First-principles data

TaNbN2 in Imm2, -3% biaxial strain in the (100) plane by PBEsol => a-axis length 2.989 Å, cell length b 5.558 Å, c-axis length 4.922 Å, calculated density 12.26 g/cc, average nearest-neighbor distance 2.163 Å, minimum first-shell coordination distance d_min of N 2.163 Å
Ba₂Ni₄O₁₁Y₂ in Cmmm by r2SCAN => theoretical lowest unoccupied minus highest occupied band energy on the Brillouin-zone sampling grid (can exceed the band gap, 0 if smaller than 0.1 eV) 0.00 eV
AsBaFZn in P4/nmm, -2.4% [100] uniaxial strain by HSE06@PBE => theoretical smallest direct gap 0.918 eV
AgLa₂PbSb₄ in P-4m2 by PBE => V/N 29.2 Å3/atom
Hg2SeTe in Pmmm by WC => density of states within about 0.4 eV of the Fermi energy 0.480 states/eV per atom
double perovskite CoIrO₆Sr₂ in I4/m by PET-OMat-S (machine-learned potential) => lowest q = 0 optical phonon frequency ν_opt (minus sign if imaginary) 33.46 cm⁻¹
GeSb₃Te₇Y in P3m1 by PBEsol (remark: doubtful: it includes the strain energy of another functional's geometry) => formation energy per atom -0.39 eV atom⁻¹
Li₂Nb₂Se₇Sr in I4/mmm by PBE => density of states within about 0.4 eV of the Fermi energy 0.350 states/eV per atom
half-Heusler MnPtSn, 6 GPa by PW91 => density of states within about 0.2 eV of the Fermi energy 0.573 states/eV per atom, average Fermi velocity 5.097 10⁵ m/s, spin polarization ratio near the Fermi energy -13.26 %, maximum local spin moment 3.486 μ_B [experiment: MnPtSn (cubic half-Heusler, F-43m) at ambient pressure: ordered moment = 3.52 μB (for Mn, 2 K, powder neutron diffraction)]
ordered Cd₀.₅Zn₀.₅S in P6₃mc by MACE-MPA-0+D3(BJ) (machine-learned potential) => formation energy per atom -0.75 eV atom⁻¹
fluorite CdF2 in Fm-3m by PBE => theoretical smallest direct gap 3.431 eV [experiment: smallest direct gap = 8.4 eV]
GaInS₆Y₂ in P-6m2 by MACE-MPA-0+D3(BJ) (machine-learned potential) => lowest q = 0 optical phonon frequency ν_opt (minus sign if imaginary) -135.8 cm⁻¹
CoPd₃ in C2/c by LDA => V/N 13.3 Å3/atom
As₂CuGaRb in P-4m2 by PBE (remark: doubtful) => density of states within about 0.2 eV of the Fermi energy 0.233 states/eV per atom
CsP₂Ti₂ in I4/mmm by PBE (remark: doubtful: it includes the strain energy of another functional's geometry) => formation energy per atom -0.81 eV atom⁻¹
ClHLi₂O in Pnma, +2.4% biaxial strain in (001), no Poisson relaxation by PBEsol => strain energy 2.073 meV per atom, average in-plane normal stress (+ tensile, − compressive) 1.272 GPa